DFT results

CuLaS2 (Pmma, no. 51)
functional: DFT-r2SCAN
cell volume per atom: 25 Å^3/atom
lab value: CuLaS2 (P21/c): volume 20.86 Å³/atom (diffraction)

ordered W0.5Mo0.5Si0.5Ge1.5 (Cm, no. 8), [100] axis strained uniaxially by +0.5%
functional: DFT-r2SCAN
distance from Ge to its farthest first-shell neighbor: 2.756 Å
⟨ε⊥⟩: -0.086 %

Nb2HfC (Cmmm, no. 65)
functional: MACE-MPA-0 (machine-learned potential)
remark: without LO-TO splitting
highest phonon wavenumber at q = 0 (without LO–TO splitting): 561 1/cm

TiBaLi2O4 (I-42m, no. 121)
functional: DFT-HSE06
computed band gap: 6.1 eV

SnOsTaLi (F-43m, no. 216)
functional: MS2
harmonic mean of the directional hole effective masses: 0.494 m_e

ordered Sr0.75Ca0.25Se (Cmmm, no. 65)
functional: DFT-HSE06
cell volume per atom: 30 Å^3/atom

GaFrS2 (C2/c, no. 15)
functional: r2SCAN+rVV10
harmonic mean of the directional hole effective masses: 2.268 m_e

ordered Cu2Sn0.5Si0.5S3 (Cm, no. 8), biaxially strained by -1.2% in the (001) plane
functional: DFT-PBEsol
cell volume per atom: 18 Å^3/atom

ordered NaTa0.75Nb0.25O3 (Im-3m, no. 229)
functional: DFT-PBEsol
polycrystalline shear modulus in the Voigt-Reuss-Hill approximation: 114.2 GPa
VRH-averaged elastic modulus E: 288.6 GPa
elastic stiffness c11: 461.9 GPa
elastic stiffness c12: 73.82 GPa
elastic stiffness c44: 78.94 GPa

CsRbTeF6 (P3)
functional: DFT-r2SCAN
E_f: -2.7 eV per atom

TaGaO4 (Cmmm, no. 65)
functional: MS2
CBM effective mass: 0.62 m_e

In2Pt2Ba (I4/mmm, no. 139), P = 3 GPa
functional: HISS
lowest ω_opt(Γ) (< 0 if imaginary): 79.70 1/cm